{"compound": "AgZn₂InS₄", "space_group": "No. 82", "method": "HSE", "calculated least direct gap [eV]": 2.14, "calculated band gap with spin-orbit coupling [eV]": 2.13, "measured": "Ag0.5In0.5ZnS2 (alloy): optical gap 1.95 eV (solid solution of ZnS and AgInS2)"}
{"compound": "Ba₆Tb₂Al₄O₁₅", "space_group": "No. 13", "method": "r²SCAN", "energy of formation [eV/atom]": -3.3}
{"compound": "Sr₂MnAs₂", "space_group": "No. 36", "system": "face: (0 1 0)", "method": "r2SCAN+rVV10, with faces that a learned potential relaxed and DFT didn't", "formation energy of a 5 nm particle, from slabs that a learned potential relaxed and DFT didn't [eV per atom]": -0.972}
{"compound": "Ca₈PbZnFe₆Si₁₆O₄₈", "space_group": "No. 5", "method": "r2SCAN+U", "volume [Å³/atom]": 12}
{"compound": "AgZnGaTe₃", "space_group": "No. 8", "method": "r2SCAN+rVV10", "shear modulus [GPa]": 19, "Young's modulus [GPa]": 52}
{"compound": "B₂C₁₈O₄F₁₂", "space_group": "No. 15", "method": "HSE", "calculated band gap [eV]": 3.8}
{"compound": "Ag₂BeSiTe₄", "space_group": "No. 82", "method": "an optimally tuned hybrid with spin-orbit coupling", "calculated band gap [eV]": 1.7}
{"compound": "Al2SbP", "space_group": "I-42d", "method": "HSEsol", "calculated band gap [eV]": 1.7}
{"compound": "ZrTaN", "space_group": "No. 129", "method": "r²SCAN", "density [g/cm³]": 11.15, "energy above competing phases [meV/atom]": 13, "cohesive energy [eV/atom]": 7.41, "states at Fermi level [per eV per atom]": 0.58}
{"compound": "CaPdSi", "space_group": "P21/c", "system": "neutral Ca vacancy", "method": "r²SCAN", "change of the net moment by a vacancy [μB]": 0.00}
{"compound": "Ta2VS6", "space_group": "Cm", "method": "r2SCAN+rVV10", "shear modulus [GPa]": 31, "Young's modulus [GPa]": 77}
{"compound": "Bi₁₁In₂₀RuSe₄₈", "space_group": "No. 1", "method": "r2SCAN+rVV10", "net moment [μB/atom]": 0.0}
{"compound": "SrBi₂Te₄", "space_group": "No. 166", "method": "r2SCAN+rVV10", "volume [Å³/atom]": 36}
{"compound": "TaVC", "space_group": "No. 10", "system": "(100) surface plane", "method": "r²SCAN", "surface energy [J/m2]": 2.9}
{"compound": "Y₄TeS₂", "space_group": "No. 63", "method": "r²SCAN", "energy of formation [eV/atom]": -1.7}
{"compound": "HfNb₄Sb₄", "space_group": "No. 87", "method": "GGA-PBEsol", "energy of formation [eV/atom]": -0.4}
{"compound": "hexagonal GaP", "method": "r2SCAN+rVV10", "energy of formation [eV/atom]": -0.5, "measured": "GaP (sphalerite, F-43m): formation enthalpy -24.8 kcal/mol (298 K, from cell with red phosphorus, emf)"}
{"compound": "LaAl₃O₆", "space_group": "No. 15", "method": "HSE", "energy of formation [eV/atom]": -3.2}
{"compound": "Dy₄NiGa₁₂", "space_group": "No. 229", "method": "r²SCAN", "density [g/cm³]": 8.36, "energy above competing phases [meV/atom]": 14, "states at Fermi level [per eV per atom]": 0.17}
{"compound": "ordered LaIn₀.₁₂₅Ga₀.₈₇₅O₃", "space_group": "No. 2", "method": "HSE", "net moment [μB/atom]": 0.0}
{"compound": "BaSrLaBiO₆", "space_group": "No. 2", "method": "HSE", "calculated least direct gap [eV]": 3.79}
{"compound": "Ag2ZnSiSe3S", "space_group": "Cm", "system": "(010) surface", "method": "r²SCAN", "adsorption energy of CO by r2SCAN [eV]": -0.45, "adsorption energy of NH3 by r2SCAN [eV]": -1.30, "adsorption energy of CO less that of NH3 by r2SCAN [eV]": 0.85}
{"compound": "ordered In₀.₅Ga₀.₅N", "space_group": "No. 122", "method": "HSE", "calculated least direct gap [eV]": 1.53, "calculated band gap with spin-orbit coupling [eV]": 1.53, "density [g/cm³]": 6.65, "energy above competing phases [meV/atom]": 73, "measured": "In0.5Ga0.5N (alloy, wurtzite, P63mc): band gap 1.75 eV (film, 295 K, optical absorption)"}
{"compound": "KZn4As2P", "space_group": "P4/mmm", "system": "(001) surface", "method": "r2SCAN+rVV10", "semilocal electron affinity [eV]": 1.79, "semilocal ionisation energy [eV]": 2.02}